Within HISS+SOC, Ga5P4Sb (space group R3m) (remark: doubtful) is found to have an effective mass of electrons of 0.21 m_0.
Within AM05, Hf2CSb (space group P63/mmc) is found to have a V/N of 16.8 Å³ per atom.
InBr (space group Cmcm) was studied in DD-RSH-CAM, where its computed band gap Eg equals 1.94 eV. Measurements on it find a band gap of 2.13 eV (single crystal, 2 K, wavelength-modulated absorption).
RuZnGa2 (space group P4/mmm) was studied in r2SCAN (remark: doubtful: it relaxed to a cell whose proportions differ from the given one's by over 8%), where its V/N equals 14.0 Å³ per atom.
BeAg2GeTe3Se (space group P1) was studied in DD-RSH-CAM, where its computed band gap Eg equals 1.35 eV.
Within HSE06, InAl4N4As (space group R3m) is found to have an enthalpy of formation of -0.70 eV per atom.
Sr2RuGa (space group R3m) (+1.5% biaxial strain in the (0001) plane) was studied in PET-MAD-S 1.6 (machine-learned potential), where its minimum optical phonon frequency ω_min at the Γ point (imaginary modes negative) equals 78.12 cm-1.
Within PET-OMat-S (machine-learned potential), L12 Fe3Ga (space group Pm-3m) ((001) in-plane biaxial strain of +1%) (remark: without LO-TO splitting) is found to have a highest-frequency Γ mode without LO–TO splitting of 276 cm-1.
Within vdW-DF-cx, Cu3Ge (space group I4/mmm) is found to have an average DOS within approximately ±0.2 eV of the Fermi level of 0.267 states/eV per atom and a mean Fermi velocity ⟨vF⟩ of 8.387 10⁵ m/s.
Within r²SCAN+rVV10, Sn2Bi2STe4 (space group R3m) (remark: without LO-TO splitting) is found to have a highest-frequency Γ mode without LO–TO splitting of 201 cm-1.
ordered IrIn0.5Ga0.5 (space group P4/mmm) was studied in optPBE-vdW (remark: without LO-TO splitting), where its highest-frequency Γ mode without LO–TO splitting equals 214 cm-1.
Within MACE-MPA-0 (machine-learned potential), spinel MgSc2Se4 is found to have an enthalpy of formation of -1.59 eV per atom.